Simulation summary

| crystal | symmetry | observed | theory | remark | result |
|---|---|---|---|---|---|
| LiNiRhF6 | P4_2nm, #102 | - | Boltzmann equation in the hybrid HSE06 | without scattering by spins | ratio of maximum to minimum directional lattice thermal conductivity at 300 K from the Boltzmann transport equation with HSE06 1.10; smallest principal value of the HSE06 BTE lattice thermal conductivity tensor at 300 K 5.88 W/(m·K); HSE06-BTE ⟨κl⟩ at 300 K 6.08 W/(m·K) |
| MgHgO2 | R-3m, #166 | - | Boltzmann equation in the hybrid HSE06 | - | ratio of maximum to minimum directional lattice thermal conductivity at 300 K from the Boltzmann transport equation with HSE06 1.91; smallest principal value of the HSE06 BTE lattice thermal conductivity tensor at 300 K 13.52 W/(m·K); mean phonon Γ/ω (HSE06, 300 K) 2.6 %; HSE06-BTE ⟨κl⟩ at 300 K 17.63 W/(m·K) |
| WMo2O6 | P42/mnm | - | Boltzmann equation in the hybrid HSE06 | without scattering by spins | ratio of maximum to minimum directional lattice thermal conductivity at 300 K from the Boltzmann transport equation with HSE06 1.46; smallest principal value of the lattice thermal conductivity tensor at 300 K (HSE06) 5.96 W/(m·K); HSE06-BTE ⟨κl⟩ at 300 K 7.78 W/(m·K) |
| YSc2N3 | P-3m1, #164 | - | Boltzmann equation in the hybrid HSE06 | - | ratio of maximum to minimum directional lattice thermal conductivity at 300 K from the Boltzmann transport equation with HSE06 1.11; smallest principal value of the HSE06 BTE lattice thermal conductivity tensor at 300 K 15.06 W/(m·K); mean phonon Γ/ω (HSE06, 300 K) 1.7 %; HSE06-BTE ⟨κl⟩ at 300 K 16.20 W/(m·K) |
| Gd2ZrO5 | Cmcm | - | Boltzmann equation in the hybrid HSE06 | without scattering by spins | ratio of maximum to minimum directional lattice thermal conductivity at 300 K from the Boltzmann transport equation with HSE06 1.61; smallest principal value of the HSE06 BTE lattice thermal conductivity tensor at 300 K 7.04 W/(m·K); HSE06 lattice thermal conductivity κ_lat at 300 K, averaged over x, y and z 9.46 W/(m·K) |
| orthorhombic MgSiN2 | Pna21 | thermal conductivity = 23 W/(m K) (ceramic, 300 K) | Boltzmann equation in the hybrid HSE06 | - | ratio of maximum to minimum directional lattice thermal conductivity at 300 K from the Boltzmann transport equation with HSE06 1.14; smallest principal value of the HSE06 BTE lattice thermal conductivity tensor at 300 K 53.64 W/(m·K); mean phonon Γ/ω (HSE06, 300 K) 0.4 %; HSE06-BTE ⟨κl⟩ at 300 K 58.52 W/(m·K) |
| Cd4OS3 | P-43m | - | Boltzmann equation in the hybrid HSE06 | - | ratio of maximum to minimum directional lattice thermal conductivity at 300 K from the Boltzmann transport equation with HSE06 1.00; smallest principal value of the HSE06 BTE lattice thermal conductivity tensor at 300 K 8.14 W/(m·K); mean phonon Γ/ω (HSE06, 300 K) 1.1 %; HSE06-BTE ⟨κl⟩ at 300 K 8.14 W/(m·K) |
| HgS | P63mc | - | Boltzmann equation in the hybrid HSE06 | k-mesh untested | ratio of maximum to minimum directional lattice thermal conductivity at 300 K from the Boltzmann transport equation with HSE06 1.22; smallest principal value of the lattice thermal conductivity tensor at 300 K (HSE06) 1.66 W/(m·K); HSE06-BTE ⟨κl⟩ at 300 K 1.78 W/(m·K) |
| Cd2MnTe3 | P3m1, #156 | - | Boltzmann equation in the hybrid HSE06 | without scattering by spins | ratio of maximum to minimum directional lattice thermal conductivity at 300 K from the Boltzmann transport equation with HSE06 1.16; smallest principal value of the HSE06 BTE lattice thermal conductivity tensor at 300 K 5.40 W/(m·K); HSE06 lattice thermal conductivity κ_lat at 300 K, averaged over x, y and z 5.97 W/(m·K) |
| GdTaO4 | P2/c | - | Boltzmann equation in the hybrid HSE06 | without scattering by spins | ratio of maximum to minimum directional lattice thermal conductivity at 300 K from the Boltzmann transport equation with HSE06 1.81; smallest principal value of the HSE06 BTE lattice thermal conductivity tensor at 300 K 4.34 W/(m·K); HSE06 lattice thermal conductivity κ_lat at 300 K, averaged over x, y and z 6.26 W/(m·K) |
| O'3-NaNiO2 | - | - | Boltzmann equation in the hybrid HSE06 | without scattering by spins | ratio of maximum to minimum directional lattice thermal conductivity at 300 K from the Boltzmann transport equation with HSE06 4.41; smallest principal value of the HSE06 BTE lattice thermal conductivity tensor at 300 K 7.56 W/(m·K); HSE06 lattice thermal conductivity κ_lat at 300 K, averaged over x, y and z 17.5 W/(m·K) |
| GdVO4 | I4_1/amd, #141 | thermal conductivity = 12.3 W/(m K) (along c, 300 K, steady-state longitudinal heat flow) | Boltzmann equation in the hybrid HSE06 | without scattering by spins | ratio of maximum to minimum directional lattice thermal conductivity at 300 K from the Boltzmann transport equation with HSE06 1.26; smallest principal value of the HSE06 BTE lattice thermal conductivity tensor at 300 K 7.07 W/(m·K); HSE06 lattice thermal conductivity κ_lat at 300 K, averaged over x, y and z 7.69 W/(m·K) |
| V2SiO5 | I41/amd | - | Boltzmann equation in the hybrid HSE06 | without scattering by spins | ratio of maximum to minimum directional lattice thermal conductivity at 300 K from the Boltzmann transport equation with HSE06 2.16; smallest principal value of the HSE06 BTE lattice thermal conductivity tensor at 300 K 8.46 W/(m·K); HSE06-BTE ⟨κl⟩ at 300 K 15.00 W/(m·K); average lattice thermal conductivity at 300 K for a grain size of 20 nm (HSE06) 7.38 W/(m·K) |
| Dy3Cu3Sb4 | I-43d, #220 | - | Boltzmann equation in the hybrid HSE06 | - | ratio of maximum to minimum directional lattice thermal conductivity at 300 K from the Boltzmann transport equation with HSE06 1.00; smallest principal value of the HSE06 BTE lattice thermal conductivity tensor at 300 K 2.12 W/(m·K); mean phonon Γ/ω (HSE06, 300 K) 1.2 %; HSE06-BTE ⟨κl⟩ at 300 K 2.12 W/(m·K) |
| BiInTe2 | R-3m, #166 | - | Boltzmann equation in the hybrid HSE06 | without scattering by electrons | ratio of maximum to minimum directional lattice thermal conductivity at 300 K from the Boltzmann transport equation with HSE06 1.40; smallest principal value of the HSE06 BTE lattice thermal conductivity tensor at 300 K 0.75 W/(m·K); HSE06 lattice thermal conductivity κ_lat at 300 K, averaged over x, y and z 0.948 W/(m·K) |
| GaVF6 | R-3 | - | Boltzmann equation in the hybrid HSE06 | without scattering by spins | ratio of maximum to minimum directional lattice thermal conductivity at 300 K from the Boltzmann transport equation with HSE06 1.35; smallest principal value of the HSE06 BTE lattice thermal conductivity tensor at 300 K 6.76 W/(m·K); HSE06 lattice thermal conductivity κ_lat at 300 K, averaged over x, y and z 7.54 W/(m·K) |